Computed values

intermetallic LuAu3Al7 (R-3c), -1% uniaxial strain along [11-20] by r2SCAN → lattice constant a 8.017 Å, lattice constant c 20.93 Å, density 8.222 g/cm³, mean distance to the nearest neighbour 2.622 Å, shortest distance from Lu to its first shell of neighbours 3.197 Å, longest distance from Lu to its first shell of neighbours 3.353 Å [measured: unstrained LuAu3Al7 (R-3c): a = 7.991, c = 20.913 Å (diffraction)]
lithium nitrate (R-3c), +1% uniaxial strain along [11-20] by PBEsol → lattice constant a 4.691 Å, lattice constant c 14.87 Å, density 2.410 g/cm³, mean distance to the nearest neighbour 1.434 Å, shortest distance from Li to its first shell of neighbours 2.126 Å, longest distance from Li to its first shell of neighbours 2.151 Å [measured: unstrained LiNO3 (R-3c): density = 2.38 g/cm³ (given as specific gravity); unstrained LiNO3 (calcite type (NaNO3 structure), hexagonal cell, R-3c): a = 4.692, c = 15.206 Å (293 K)]
cesium tin cobalt oxide Cs2SnCoO3 (Pnma) by PBE+U → lattice constant a 12.83 Å, lattice constant b 6.367 Å, lattice constant c 9.112 Å
1T-HfS2 (P-3m1) by PBE+D3(BJ) → lattice constant a 3.598 Å, lattice constant c 5.759 Å, density 6.238 g/cm³, mean distance to the nearest neighbour 2.536 Å [measured: a = 3.64 Å (hexagonal), density = 6.03 g/cm³]
barium scandium tin oxide BaSc2SnO6 (R32) by PBEsol → lattice constant a 5.670 Å, lattice constant c 14.30 Å, density 5.530 g/cm³, mean distance to the nearest neighbour 2.050 Å, shortest distance from O to its first shell of neighbours 1.994 Å, longest distance from O to its first shell of neighbours 2.239 Å
ZrPCl (P-4m2), at 0.5 GPa by PBEsol → lattice constant a 4.429 Å, lattice constant c 6.333 Å, density 4.215 g/cm³, mean distance to the nearest neighbour 2.608 Å, shortest distance from Cl to its first shell of neighbours 2.593 Å, longest distance from Cl to its first shell of neighbours 3.223 Å
tin lead silicide SnPbSi6 (R3m) by PBE → lattice constant a 8.219 Å, lattice constant c 9.954 Å, density 4.230 g/cm³, mean distance to the nearest neighbour 2.465 Å, shortest distance from Pb to its first shell of neighbours 2.624 Å, longest distance from Pb to its first shell of neighbours 2.762 Å
MnVO4 (Cmcm) by LDA → lattice constant a 5.484 Å, lattice constant b 8.149 Å, lattice constant c 5.640 Å, density 4.476 g/cm³, mean distance to the nearest neighbour 1.740 Å, shortest distance from Mn to its first shell of neighbours 1.853 Å